Calculated properties

When GeSi₃ (P3m1) (+1.2% (0001) biaxial strain) is calculated with DFT-PBEsol (remark: without LO-TO splitting), the top zone-centre optical mode is 478 cm-1. In the lab, Si0.75Ge0.25 (diamond-type random alloy, Fd-3m) shows a highest zone-centre phonon of 502 cm⁻¹ (film, 300 K, Raman scattering). We ran r2SCAN+D3(BJ) on Ag₄ClI₃ (P3m1) (uniaxial strain ∥ [112̄0]: +2%) and found that its computed lowest direct bandgap is 1.493 eV. We ran DFT-PBE on In₄Ga₂P₃As₃ (Cm) (remark: doubtful: it includes the strain energy of another functional's geometry) and found that its ΔE_f is -0.26 eV atom⁻¹. When NbW (I41/amd) is calculated with DFT-PBE, the computed VBM–CBM gap is 0.00 eV. We ran PET-OMat-S (machine-learned potential) on TiO2 (P42/mnm) (on the lattice of SnO2) and found that its wavenumber of the lowest-lying optical phonon at the Brillouin zone centre (negative if imaginary) is -345.4 cm-1. We ran PET-OMat-S (machine-learned potential) on HfZr₃N₄ (R3̄m) (uniaxial strain ∥ [0001]: -0.75%) and found that its volume is 12.0 Å³/atom. We ran DFT-PBEsol on Cd₈Se₅Te₃ (P3m1) (-1% (0001) biaxial strain) and found that its energy relative to the unstrained structure is 1.716 meV/atom and its ⟨σ_∥⟩ (tension positive) is -0.781 GPa. We ran DFT (LDA) on Ag₄VO₄ (I4̄) (remark: doubtful) and found that its near-Fermi-level density of states (DOS, window half-width ≈ 0.2 eV) is 0.231 states/eV per atom. When InCuO (P2/c) (uniaxial strain ∥ [100]: +1.5%) is calculated with DFT-PBEsol, the near-Fermi-level density of states (DOS, window half-width ≈ 0.4 eV) is 0.242 states/eV per atom and the energy relative to the unstrained structure is 0.177 meV/atom. When SnGeS2 (Cm) is calculated with DFT-PBE, the ρ_calc is 4.550 g/cm^3, the mean nearest-neighbour (NN) spacing is 2.608 angstrom, the lattice parameter along the a axis is 7.227 angstrom, the b-axis lattice constant is 3.959 angstrom, the unit-cell parameter c is 6.874 angstrom and the lattice parameter β (conventional cell) is 108.5 °. We ran PBE+D3(BJ) on HfZrS4 (P2/m) (remark: doubtful) and found that its static dielectric constant is 34.4. We ran PET-OMat-S (machine-learned potential) on In2MnFeO6 (P-6m2) and found that its wavenumber of the lowest-lying optical phonon at the Brillouin zone centre (negative if imaginary) is 79.57 cm-1. We ran TPSS on In₆Ga₂Te₇S (Amm2) (at 3 GPa) and found that its volume is 27.3 Å³/atom. When HfZr₃S₈ (P4̄3m) is calculated with MACE-MPA-0 (machine-learned potential) (remark: without LO-TO splitting), the top zone-centre optical mode is 352 cm-1. We ran GFN1-xTB (tight binding) on wurtzite AlP (-3.6% biaxial strain parallel to (112̄0), zero out-of-plane strain) and found that its energy relative to the unstrained structure is 31.61 meV/atom and its ⟨σ_∥⟩ (tension positive) is -7.077 GPa. When BaSrTiPbO₆ (Pmm2) (+0.8% (001) biaxial strain) is calculated with TPSS (remark: doubtful), the direction-averaged hole mass m_h (harmonic mean) is 1.191 m0. When In₃GaAs₄ (Pmm2) is calculated with r2SCAN+rVV10, the B_0 is 63 GPa. When Ba₃P (P6₃/mcm) (at 6 GPa) is calculated with DFT (LDA), the wavenumber of the lowest-lying optical phonon at the Brillouin zone centre (negative if imaginary) is -58.74 cm-1. When TaRu₂Al (P4/mmm) (+2.25% shear deformation between [100] and [001]) is calculated with DFT (r2SCAN), the mean nearest-neighbour (NN) spacing is 2.638 angstrom, the shortest center-to-vertex distance in the Ta coordination polyhedron is 2.663 angstrom and the maximum first-shell bond length around tantalum is 2.700 angstrom. When Cs₃CuO (P6₃/mmc) (uniaxial strain ∥ [11̄00]: +0.5%) is calculated with hybrid DFT (HSE06), the computed lowest direct bandgap is 2.451 eV. When Ba₄ICl₇ (Pm) is calculated with PBE+D3(BJ), the volume is 30.3 Å³/atom. When rhombohedral BiFeO₃ (R3c) is calculated with SCAN (remark: not the ground state), the net magnetic moment μ is 1.00 μB per atom. In the lab, BiFeO3 (perovskite) shows a saturation moment per atom of 0.01 μB (in a saturating field, 5 K, weak ferromagnetism of canted antiferromagnet, epitaxial film, SQUID magnetometry). We ran PET-OMat-S (machine-learned potential) on RuIr4Co3 (P2) (+6.75% shear strain between [001] and [010]) and found that its energy relative to the unstrained structure is 31.70 meV/atom and its shear stress is 11.35 GPa. We ran vdW-DF-C09 on hexagonal HgO and found that its volume is 14.4 Å³/atom. As measured, HgO (Imm2) has a volume of 16.13 Å³/atom (diffraction).